Within DFT (PBEsol), ordered GaP0.5As0.5 (space group P3m1) is found to have a formation energy of -0.33 eV/atom. K3TaNb2O9 (space group Amm2) (+1.5% biaxial strain in the (100) plane) was studied in DFT (r2SCAN) (remark: doubtful), where its hole effective mass mh* harmonically averaged over directions equals 1.648 mₑ. Within PBE+U, MnCo3P4O16 (space group Pm) is found to have a volume per atom of 11.7 Å³/atom. Within DFT (r2SCAN), TiCoPtAl intermetallic (space group Pmmm) is found to have a N(E) within ~0.2 eV of EF of 0.724 states/eV per atom and a ⟨vF⟩ of 3.004 10⁵ m/s. Within optB88-vdW, PbCdPF (space group P4/nmm) (remark: without LO-TO splitting) is found to have a top zone-centre optical mode of 291 cm⁻¹. Within r²SCAN+rVV10, CdI2-type zirconium ditelluride is found to have a N(EF) of 0.207 states/eV per atom and a ⟨vF⟩ of 3.738 10⁵ m/s. In the lab, InF3 (R-3c) shows a volume of 15.19 Å³/atom (diffraction). InF3 (indium(III) fluoride) (space group R-3c) was studied in PET-OMat-S+D3(BJ) (machine-learned potential), where its volume per atom equals 15.0 Å³/atom. Within DFT (PBEsol), the magnesium manganese oxide MgMnO2 (space group C2/m) is found to have a volume per atom of 10.0 Å³/atom.